Calculated properties

NiO in R-3m by HISS -> calculated VBM–CBM gap 5.76 eV; vs measured: band gap = 3.5 eV (4 K, optical reflectivity)
MgAu3B in Pm-3m by DFT (r2SCAN) -> calculated VBM–CBM gap 0.00 eV
Ca₃La₂ in R3̄m, at p = 6 GPa by DFT (PBEsol) -> calculated VBM–CBM gap 0.00 eV
Ti5NbC3 in P31m by HSEsol -> calculated VBM–CBM gap 0.00 eV